PBEsol predicts that the (010) surface of SnSi2Ge3 in Imm2 (6.1 Å film, hydrogen-capped) has a CBM depth below vacuum of 3.36 eV.
PBEsol predicts that the (11-20) surface of TiCrSb2 in P-3m1 (6.1 Å film) has an E_surf of 1.43 J/m².
r²SCAN+rVV10 predicts that SnGeSSe in R3m, rhombohedral (remark: doubtful) has a directionally averaged hole effective mass (harmonic mean) of 0.309 m_0.
PBE gives Mg substituting for Sc (Mg_Sc) in thortveitite (scandium disilicate) (doped with 25% magnesium) a calculated widest DOS gap near the Fermi level EF of 4.453 eV and a calculated highest occupied to lowest unoccupied eigenvalue gap of 0.000 eV.
PBE gives the (110) surface of PtNiSi in F-43m (3.9 Å film) an E_surf of 1.51 J/m².
PBEsol predicts that SnAlCu2 in P-6m2, hexagonal (remark: doubtful) has a D(E) averaged from about 0.4 eV below to about 0.4 eV above EF of 0.330 states/eV per atom.
PBE+D3(BJ) predicts that the (10-10) facet of ordered Mg0.5Zn0.5O in R-3m, rhombohedral (3.5 Å slab) has a CBM depth below vacuum of 4.01 eV.
r²SCAN+rVV10 predicts that the (110) surface of Heusler MnCo2Si in Fm-3m (5.9 Å film) has a magnetization M of 1.36 μB/atom.
PBEsol gives the (001) facet of Al3Rh2Ir in C2/m, monoclinic (6.3 Å slab) a D(E) averaged from about 0.2 eV below to about 0.2 eV above EF of 0.500 states/eV per atom.
PBEsol gives MoRu in P-6m2 an average volume per atom of 14.3 A^3/atom.
LDA predicts that the (0001) facet of beta-germanium nitride in P63/m, hexagonal (7.7 Å slab) has a CBM depth below vacuum of 5.30 eV.
PBE predicts that the (110) facet of ordered Hf0.5Zr0.5O2 in I41/a, tetragonal (7.1 Å slab) has an IP of 5.77 eV.
LDA predicts that TaVO4 in Cmmm, orthorhombic has a D(E) averaged from about 0.2 eV below to about 0.2 eV above EF of 0.602 states/eV per atom, a spin polarization ratio near the Fermi energy of 90.85 % and a maximum spin magnetic moment on a single atom of 1.689 Bohr magnetons.
PBE predicts that MnP-type nickel monosilicide has an average volume per atom of 12.3 A^3/atom. Measurements on it find a volume of 12.09 Å³/atom (diffraction).
r²SCAN gives the (11-20) facet of AgLiCl2 in R3m, rhombohedral (8.0 Å slab) a CBM depth below vacuum of 3.46 eV.
LDA gives Sb substituting for S (Sb_S) (next to 3 Hg and 1 Zn) in Zn2HgMgS4 in P3m1, trigonal (substituted fraction x = 1/16) (remark: doubtful: it includes the strain energy of another functional's geometry) a substitutional energy of 2.10 eV.
LDA predicts that a nanosheet of hexagonal H2CdO2 (3L) has an IP of 4.27 eV.
PBE predicts that the (110) facet of sinoite (disilicon dinitride oxide) (4.7 Å slab) (remark: doubtful: it includes the strain energy of another functional's geometry) has an E_surf of 1.76 J/m².
PBE gives Al3Ni2Fe in P-3m1, trigonal a calculated band gap of 0.00 eV.
B3LYP gives rock-salt sodium hydride a calculated band gap of 5.52 eV.
PBEsol gives cubic barium stannate an average volume per atom of 14.1 A^3/atom. As measured, it has a volume of 13.87 Å³/atom (diffraction).
Stillinger-Weber (force field) predicts that Cd3TeSe2 in Cmc21, orthorhombic has an average volume per atom of 29.7 A^3/atom.
WC gives the (0001) facet of sapphire (aluminum oxide) (8.7 Å slab) an IP of 6.79 eV.
PBE+D3(BJ) predicts that the (11-20) facet of ordered Zn0.5Hg0.5Te in R3m, rhombohedral (6.8 Å slab) has an IP of 5.09 eV.
r²SCAN predicts that Sn substituting for Ge (Sn_Ge) (site 1 of 4) in MoNbGe4 in Pmc21, orthorhombic (doped with 12.5% tin) has a D(E) averaged from about 0.4 eV below to about 0.4 eV above EF of 0.378 states/eV per atom.
HSE03 predicts that the (11-20) facet of SnPb4S2Te3 in R-3m, rhombohedral (8.8 Å slab) has a CBM depth below vacuum of 3.53 eV.
PBE gives the (100) facet of NiLaBN in P4/nmm, tetragonal (7.5 Å slab) a work function φ of 2.96 eV.
PBE predicts that L10 CuPd in P4/mmm has a density of 10.32 g/cm3, an avg. NN distance rNN of 2.609 Å, a mean interatomic distance between palladium and its 12 nearest neighbouring atoms of 2.743 Å and a mean interatomic distance between copper and its 12 nearest neighbouring atoms of 2.743 Å.
PET-MAD-S 1.6+D3(BJ) (machine-learned potential) gives Hg4Te3Se in P-43m a bulk modulus of 42 GPa.
LDA predicts that As substituting for S (As_S) (site 1 of 3) in WNbS3Te in P3m1, trigonal (substituted fraction x = 1/12) (remark: doubtful) has a D(E) averaged from about 0.4 eV below to about 0.4 eV above EF of 0.499 states/eV per atom.
r²SCAN gives GeBi2Te4 in I-4m2 a density of 7.065 g/cm3, an avg. NN distance rNN of 3.046 Å, a lattice parameter a of 6.205 Å, a unit-cell edge length c of 12.22 Å and a mean interatomic distance between bismuth and its 6 nearest neighbouring atoms of 3.114 Å. Experiment gives GeBi2Te4 (hexagonal, R-3m) a density of 7.54 g/cm³.
LDA predicts that Ge4SSe2Te in Pm, monoclinic has a bulk modulus of 45 GPa.